Simulation summary

r2SCAN+rVV10 predicts that a vanadium atom occupying a molybdenum lattice site (site 2 of 3) in Mo3TaSe6Te2 (space group P3m1) (substitution level 1/9) has a lattice constant a of 3.403 Å, a lattice constant c of 26.43 Å, a mean distance from the doped site to its 6 nearest neighbours of 2.500 Å and a change in volume per atom of -0.445 %. DFT-r2SCAN gives TaNbMo6 (space group P4/mmm) a lattice constant a of 4.501 Å and a lattice constant c of 6.366 Å. DFT-r2SCAN predicts that an iridium atom occupying a gold lattice site in A15 AuTa3 (substitution level 1/8) has a lattice constant a of 5.202 Å, a mean distance from the doped site to its 12 nearest neighbours of 2.870 Å and a change in volume per atom of -0.512 %. DFT-r2SCAN predicts that AlGa5As5Sb (space group Cm) has a lattice constant a of 7.037 Å, a lattice constant b of 12.20 Å and a lattice constant c of 7.039 Å. DFT-PBEsol gives a gold atom occupying a nickel lattice site (next to 4 Fe, 4 Ni and 4 Pt) in Ni5Pt2Fe2Mn (space group P4/mmm) (10% Au doping) a lattice constant a of 2.616 Å, a lattice constant c of 17.80 Å, a mean distance from the doped site to its 12 nearest neighbours of 2.671 Å and a change in volume per atom of 2.755 %. DFT-r2SCAN gives CdTlSb (space group Pnma) a lattice constant a of 8.673 Å, a lattice constant b of 4.933 Å, a lattice constant c of 8.264 Å, a density of 8.239 g/cm³, a mean distance to the nearest neighbour of 3.072 Å and a shortest distance between two atoms of 2.894 Å. In the lab, CdTlSb (Pnma) shows a = 8.177, b = 4.885, c = 8.514 Å (diffraction, on the paper's own axes). DFT-r2SCAN predicts that a phosphorus atom occupying a sulfur lattice site (next to 2 Ac, 3 Na and 1 Y) in YAcNa2S4 (space group P2/m) (substitution level 1/16) has a lattice constant a of 7.104 Å, a lattice constant b of 4.155 Å, a lattice constant c of 7.263 Å, a mean distance from the doped site to its 6 nearest neighbours of 2.974 Å and a change in volume per atom of 0.627 %. DFT-r2SCAN gives ZnO (space group F-43m) a lattice constant a of 4.564 Å. In experiments on ZnO (F-43m), a = 4.463 Å (zinc blende). DFT-r2SCAN predicts that a lithium atom occupying a zinc lattice site in ZnRh3Ca2 (space group R-3m) (substitution level 1/4) has a lattice constant a of 5.410 Å, a lattice constant c of 12.53 Å, a mean distance from the doped site to its 6 nearest neighbours of 2.640 Å and a change in volume per atom of 0.137 %. DFT-r2SCAN gives AgPdSc (space group I4mm) a lattice constant a of 3.450 Å, a lattice constant c of 8.905 Å, a density of 8.124 g/cm³, a mean distance to the nearest neighbour of 2.813 Å and a shortest distance between two atoms of 2.781 Å. DFT-r2SCAN predicts that WMoAl2 (space group P4mm) has a lattice constant a of 3.230 Å, a lattice constant c of 5.858 Å, a density of 9.066 g/cm³, a mean distance to the nearest neighbour of 2.689 Å and a shortest distance between two atoms of 2.662 Å. r2SCAN+D3(BJ) gives In2Sb2SeTe5 (space group Cm) a lattice constant a of 7.316 Å, a lattice constant b of 4.224 Å and a lattice constant c of 20.27 Å. DFT-r2SCAN gives IrRu5Nb4 (space group P-1) a lattice constant a of 4.739 Å, a lattice constant b of 5.444 Å, a lattice constant c of 6.573 Å, a density of 11.50 g/cm³, a mean distance to the nearest neighbour of 2.652 Å and a shortest distance between two atoms of 2.643 Å. DFT-r2SCAN predicts that a cadmium atom occupying an iridium lattice site in IrKCs2F6 (space group Fm-3m) (substitution level 1/4) has a lattice constant a of 9.197 Å, a mean distance from the doped site to its 6 nearest neighbours of 2.198 Å and a change in volume per atom of 3.232 %. r2SCAN+D3(BJ) predicts that Sn3HfS6Se2 (space group Pm) has a lattice constant a of 6.428 Å, a lattice constant b of 3.687 Å and a lattice constant c of 12.13 Å. DFT-r2SCAN gives a phosphorus atom occupying a nitrogen lattice site in WCrCN (space group P3m1) (substitution level 1/9) a lattice constant a of 2.844 Å, a lattice constant c of 5.434 Å, a mean distance from the doped site to its 6 nearest neighbours of 2.265 Å and a change in volume per atom of 2.580 %.